calcite-type FeBO3 in R-3c by AM05 -> lattice parameter along the a axis 4.612 Å, lattice parameter c 14.398 Å; vs lab value: a = 4.626, c = 14.496 Å (calcite structure)
Cs2MgSn3Se8 in P212121 by revPBE+D3 -> lattice parameter along the a axis 7.886 Å, lattice parameter b 12.516 Å, lattice parameter c 18.422 Å; vs lab value: a = 7.905, b = 12.766, c = 18.474 Å (293 K, diffraction, on the paper's own axes)